First-principles data

Cu2O in Pn-3m, +1.5% biaxial strain in the (001) plane / PBE / density: 5.921 g/cc / average nearest-neighbor distance: 1.868 angstrom / shortest Cu–X distance (X in the first shell): 1.868 angstrom / maximum first-shell Cu–neighbour separation r$_{max}$: 1.868 angstrom / lattice strain Δd/d$_0$ of the (001) planes: -2.599 %; vs experimental value: unstrained Cu2O (cubic, Pn-3m): density 6 g/cm³ (298 K)
PtIrCu2 in R3m / PBEsol / density: 16.24 g/cc / average nearest-neighbor distance: 2.556 angstrom / cell length a: 2.671 angstrom / lattice constant c: 25.53 angstrom / ⟨d$_{NN}$⟩ (Ir site, 12-fold coordination): 2.682 angstrom
Fe-Pd-Ni compound FePd$_2$Ni$_3$ in P4mm / PBEsol / density: 10.21 g/cc / average nearest-neighbor distance: 2.528 angstrom / cell length a: 2.606 angstrom / lattice constant c: 10.65 angstrom / ⟨d$_{NN}$⟩ (Pd site, 12-fold coordination): 2.609 angstrom
beryllium telluride BeTe$_3$ in P-42$_1$m / PBEsol / density: 5.596 g/cc / average nearest-neighbor distance: 2.662 angstrom / cell length a: 7.170 angstrom / lattice constant c: 4.524 angstrom / ⟨d$_{NN}$⟩ (Be site, 14-fold coordination): 3.835 angstrom
tungsten vanadium oxide WVO$_4$ in Cmmm, alternating spin-up and spin-down (001) planes / PBE / density: 7.659 g/cc / average nearest-neighbor distance: 1.962 angstrom
platinum nickel silicide PtNiSi in Pm / PBEsol / density: 12.25 g/cc / average nearest-neighbor distance: 2.311 angstrom / cell length a: 6.070 angstrom / cell length b: 3.482 angstrom / lattice constant c: 6.134 angstrom / lattice parameter β (conventional cell): 117.8 deg
Sn$_3$SiO$_8$ in Cmmm, ordered Pmmm structure with 50% unlike-atom pairs / PBE / density: 6.242 g/cc / average nearest-neighbor distance: 1.928 angstrom / cell length a: 6.606 angstrom / cell length b: 6.622 angstrom / lattice constant c: 6.229 angstrom
AlLuTa2O8 in P2 / PBE / density: 8.309 g/cc / average nearest-neighbor distance: 1.949 angstrom / cell length a: 4.766 angstrom / cell length b: 5.693 angstrom / lattice constant c: 5.096 angstrom / lattice parameter β (conventional cell): 90.88 deg
vanadium niobium oxide VNbO$_4$ in Cmmm / PBEsol / density: 5.341 g/cc / average nearest-neighbor distance: 1.972 angstrom / cell length a: 6.567 angstrom / cell length b: 6.659 angstrom / lattice constant c: 2.956 angstrom / ⟨d$_{NN}$⟩ (V site, 6-fold coordination): 1.967 angstrom
BiF3 in Pm-3m / PBEsol / density: 4.794 g/cc / average nearest-neighbor distance: 2.258 angstrom / cell length a: 4.516 angstrom / ⟨d$_{NN}$⟩ (Bi site, 6-fold coordination): 2.258 angstrom; vs experimental value: BiF3 (phase not stated): density 8.32 g/cm³
Ag-Au compound Ag$_9$Au$_5$ in P3m1 / PBEsol / density: 13.85 g/cc / average nearest-neighbor distance: 2.857 angstrom / cell length a: 2.857 angstrom / lattice constant c: 33.19 angstrom / avg. 1NN shell distance (Au site): 2.865 angstrom
cadmium scandium oxide Cd$_3$Sc$_2$O$_6$ in R3m / PBEsol / density: 5.569 g/cc / average nearest-neighbor distance: 2.127 angstrom / cell length a: 3.444 angstrom / lattice constant c: 45.55 angstrom / avg. 1NN shell distance (Sc site): 2.121 angstrom
monoclinic WP$_2$ / PBEsol / density: 9.421 g/cc / average nearest-neighbor distance: 2.378 angstrom / cell length a: 8.460 angstrom / cell length b: 3.149 angstrom / lattice constant c: 7.453 angstrom / lattice parameter β (conventional cell): 119.2 deg; vs experimental value: density 9.3 g/cm³ (α), a = 8.49, b = 3.162, c = 7.456 Å (alpha, monoclinic OsGe2-type, single crystal, single-crystal X-ray diffraction, on the paper's own axes)
Ba4HfSnO8 in C2/m / LDA / density: 7.217 g/cc / average nearest-neighbor distance: 2.218 angstrom / cell length a: 13.89 angstrom / cell length b: 4.119 angstrom / lattice constant c: 8.202 angstrom / lattice parameter β (conventional cell): 107.2 deg
Na-La-Cu compound NaLaCu$_{10}$ in P6/mmm / PBEsol / density: 7.554 g/cc / average nearest-neighbor distance: 2.536 angstrom / cell length a: 5.026 angstrom / lattice constant c: 8.013 angstrom / avg. 1NN shell distance (Cu site): 2.487 angstrom
Pb$_2$SSe in P4/mmm / PBEsol / density: 8.047 g/cc / average nearest-neighbor distance: 3.004 angstrom
MoTiCN in P4/mmm / LDA / density: 7.377 g/cc / average nearest-neighbor distance: 2.115 angstrom / cell length a: 3.006 angstrom / lattice constant c: 4.231 angstrom / ⟨d$_{NN}$⟩ (Mo site, 6-fold coordination): 2.122 angstrom
HfTaGe2 in P4/mmm / r2SCAN / density: 11.19 g/cc / average nearest-neighbor distance: 2.649 angstrom / cell length a: 3.759 angstrom / lattice constant c: 5.299 angstrom / ⟨d$_{NN}$⟩ (Ge site, 6-fold coordination): 2.655 angstrom
W$_3$VSe$_6$Te$_2$ in Pmm2 / PBE+D3(BJ) / density: 8.905 g/cc / average nearest-neighbor distance: 2.545 angstrom / cell length a: 3.340 angstrom / cell length b: 12.85 angstrom / lattice constant c: 5.785 angstrom / ⟨d$_{NN}$⟩ (V site, 6-fold coordination): 2.494 angstrom
indium gallium aluminum phosphide InGaAlP$_3$ in P3m1, initial structure: P3m1, variant 2 / PBE / density: 3.723 g/cc / average nearest-neighbor distance: 2.408 angstrom / cell length a: 3.997 angstrom / lattice constant c: 19.63 angstrom / closest interatomic contact involving gallium: 2.372 angstrom
SrScIr4 in F-43m, +3% biaxial strain in the (001) plane / PBEsol / density: 13.98 g/cc / average nearest-neighbor distance: 2.736 angstrom / shortest Sr–X distance (X in the first shell): 3.121 angstrom / maximum first-shell Sr–neighbour separation r$_{max}$: 3.267 angstrom / lattice strain Δd/d$_0$ of the (001) planes: -3.925 %
BAl$_2$Sb$_2$As in P3m1 / PBEsol / density: 4.427 g/cc / average nearest-neighbor distance: 2.428 angstrom / cell length a: 4.047 angstrom / lattice constant c: 10.14 angstrom / ⟨d$_{NN}$⟩ (B site, 4-fold coordination): 2.372 angstrom
InGaSbAs in R3m / r2SCAN / density: 5.467 g/cc / average nearest-neighbor distance: 2.620 angstrom / cell length a: 4.328 angstrom / lattice constant c: 21.41 angstrom / ⟨d$_{NN}$⟩ (Sb site, 4-fold coordination): 2.724 angstrom
SiWO$_5$ in Pm / PBEsol / density: 5.131 g/cc / average nearest-neighbor distance: 1.734 angstrom / cell length a: 5.005 angstrom / cell length b: 3.252 angstrom / lattice constant c: 6.288 angstrom / lattice parameter β (conventional cell): 112.6 deg
cesium silver titanium selenide Cs$_2$Ag$_2$TiSe$_4$ in P4$_2$/mcm / PBEsol / density: 5.323 g/cc / average nearest-neighbor distance: 2.735 angstrom / cell length a: 6.125 angstrom / lattice constant c: 14.06 angstrom / ⟨d$_{NN}$⟩ (Se site, 3-fold coordination): 2.553 angstrom
rutile-type ZrO$_2$ / PBEsol / density: 5.366 g/cc / average nearest-neighbor distance: 2.097 angstrom / cell length a: 4.852 angstrom / lattice constant c: 3.240 angstrom / ⟨d$_{NN}$⟩ (Zr site, 6-fold coordination): 2.098 angstrom; vs experimental value: ZrO2 (monoclinic, P21/c): density 5.7 g/cm³ (given as specific gravity)
zinc telluride ZnTe, uniaxial strain ∥ [001]: -0.8% / PBE / density: 5.443 g/cc / average nearest-neighbor distance: 2.674 angstrom / shortest Te–X distance (X in the first shell): 2.674 angstrom / maximum first-shell Te–neighbour separation r$_{max}$: 2.674 angstrom / average transverse strain: 0.286 %; vs experimental value: unstrained ZnTe (zincblende, F-43m): density 5.64 g/cm³
tin rhenium sulfide SnReS$_4$ in P2/m / rev-vdW-DF2 / density: 5.962 g/cc / average nearest-neighbor distance: 2.425 angstrom / cell length a: 5.438 angstrom / cell length b: 3.383 angstrom / lattice constant c: 6.569 angstrom / lattice parameter β (conventional cell): 93.38 deg
indium aluminum nitride In$_2$AlN$_3$ in C2/c / PBEsol / density: 7.342 g/cc / average nearest-neighbor distance: 2.140 angstrom / cell length a: 5.497 angstrom / cell length b: 9.560 angstrom / lattice constant c: 5.438 angstrom / lattice parameter β (conventional cell): 109.0 deg
Sn$_2$SeTe$_3$ in P3m1 / rev-vdW-DF2 / density: 6.322 g/cc / average nearest-neighbor distance: 2.979 angstrom / cell length a: 4.078 angstrom / lattice constant c: 12.76 angstrom / ⟨d$_{NN}$⟩ (Sn site, 6-fold coordination): 3.075 angstrom
lead aluminum hafnium oxide PbAl$_2$HfO$_6$ in I-42m / PBEsol / density: 8.608 g/cc / average nearest-neighbor distance: 1.997 angstrom / cell length a: 5.219 angstrom / lattice constant c: 7.586 angstrom
Pt-Ag-Au-In compound Pt$_4$AgAuIn$_2$ in P4/mmm / LDA / density: 17.11 g/cc / average nearest-neighbor distance: 2.802 angstrom / cell length a: 4.062 angstrom / lattice constant c: 7.735 angstrom / ⟨d$_{NN}$⟩ (Au site, 12-fold coordination): 2.830 angstrom